Calculated properties

ZnBa2P2 [Ibam], (100) facet by r2SCAN -> ionization energy 2.57 eV
Na3VO4 (sodium orthovanadate) [I-42m], (110) facet by r2SCAN -> ionization energy 5.05 eV
MoPdCu2Te4 [P-42m], (100) facet by r2SCAN -> ionization energy 3.97 eV
BiTa3O9 [P21/m], (10-2) surface by r2SCAN -> ionization energy 6.91 eV
WYSbO6 [P2/c], (001) facet by r2SCAN -> ionization energy 7.51 eV
Ge2V2O7 [C2/c], (11-1) facet by r2SCAN+U -> ionization energy 5.53 eV
Zn24S23 [Cm], (010) facet by r2SCAN -> ionization energy 6.38 eV
orthorhombic silver chromate, (010) facet, nonmagnetic calculation by r2SCAN -> ionization energy 6.52 eV
InKTe2 [I4/mcm], (100) facet by r2SCAN+rVV10 -> ionization energy 5.63 eV
orthorhombic CsSnBr3 [Pnma], (100) surface by r2SCAN+rVV10 -> ionization energy 5.33 eV; vs measured: CsSnBr3 (cubic perovskite, Pm-3m): ionisation energy 5.82 eV (film, UPS with fitted band onset)
rhombohedral CuLaO3, (10-14) facet by r2SCAN+U -> ionization energy 6.02 eV
Na2PdC2 [P-3m1], (10-10) surface by r2SCAN -> ionization energy 3.29 eV
BaSnF4 [P4/nmm], (001) surface by r2SCAN -> ionization energy 5.94 eV
LiBTeO5 [P2_1/c], (110) facet by r2SCAN -> ionization energy 7.35 eV
ZnMg3O4 [I4/mmm], (100) facet by r2SCAN+rVV10 -> ionization energy 4.84 eV
TiGe2F8 [P2_1/c], (101) facet by r2SCAN+rVV10 -> ionization energy 7.40 eV
W2ZrN4 [Pbcn], (100) facet by r2SCAN -> ionization energy 2.52 eV
AlIn2N3 [Cmc2_1], (100) facet by r2SCAN -> ionization energy 5.29 eV
IrSnZnMgSbO8 [P2_1], (100) facet by r2SCAN -> ionization energy 5.36 eV
pyrochlore Gd2Pb2O7, (211) facet by r2SCAN -> ionization energy 5.12 eV
Sr4Tl2O7 [Cmcm], (130) facet by r2SCAN -> ionization energy 4.21 eV
Mg2SeS [Pmmn], (010) facet by r2SCAN -> ionization energy 5.90 eV
Be2B2PN5 [C2], (101) facet by r2SCAN -> ionization energy 5.70 eV
Al14P8Te9 [P2_1], (100) facet by r2SCAN -> ionization energy 5.26 eV
Sr4CeO6 [R-3c], (11-20) surface by r2SCAN -> ionization energy 4.02 eV
La2MgO2Se2 [P42/nmc], (104) surface by r2SCAN+rVV10 -> ionization energy 4.26 eV
PtPdS2 [P4_2/m], (121) facet by r2SCAN+rVV10 -> ionization energy 5.59 eV
lambda-samarium borate, (011) facet by r2SCAN (remark: 4f levels left out) -> ionization energy 5.83 eV
NbBiBa2O6 [Cmc2_1], (130) facet by r2SCAN -> ionization energy 4.56 eV
rutile hafnium oxide, (110) facet by r2SCAN -> ionization energy 7.48 eV
ZnSiO3 (zinc metasilicate) [Cmme], (010) facet by r2SCAN -> ionization energy 7.40 eV
Co2SrO4 [Pnma], (011) facet, nonmagnetic calculation by r2SCAN -> ionization energy 3.53 eV